PBE+D3(BJ) predicts that CaCu5 (space group P6/mmm) has an average volume per atom of 14 Å^3/atom.

CHGNet 0.3.0 (machine-learned potential) predicts that Mo2O3S3 (space group C2/m) (remark: doubtful: it relaxed to a cell whose proportions differ from the given one's by over 8%) has an average volume per atom of 21 Å^3/atom.

PBE+U gives IrFe7O12 (space group C2/m) a length of lattice vector a of 10.17 Å, a unit-cell parameter b of 8.242 Å, a lattice parameter c of 7.197 Å and a ∠(a, c) of the conventional cell of 134.6 degrees.

PBEsol predicts that Be3ZnO3Te (space group Pm) has a Te-site bond length averaged over the 4 nearest neighbours of 2.759 Å.

PBEsol gives Hf3NbO8 (space group Pm-3m) (pressurized to 4.5 GPa) a length of lattice vector a of 4.996 Å, a crystal density of 10.07 g/cm3, a mean distance to the closest neighbouring atom of 2.154 Å, a shortest O–X distance (X in the first shell) of 2.150 Å, a longest O–neighbour distance in the first coordination sphere of 2.168 Å and a change in cell volume of -1.574 %.

revTPSS predicts that gamma-TiH (space group P4_2/mmc) has an average DOS within approximately ±0.2 eV of the Fermi level of 0.560 states/eV per atom and a mean magnitude of the group velocity on the Fermi surface of 2.583 10⁵ m/s.

PBE+D3(BJ) predicts that zincblende BP has a calculated lowest direct band-gap energy E_dir of 3.430 eV. As measured, BP (F-43m) has a smallest direct gap of 4.25 eV (film, photo- and electroreflectance).

PBEsol predicts that Si2CGe (space group I-42d) ((001) biaxial strain, ε∥ = +2%, ε⊥ = 0) has a lowest zone-centre optic mode frequency (negative when imaginary) of 146.9 1/cm.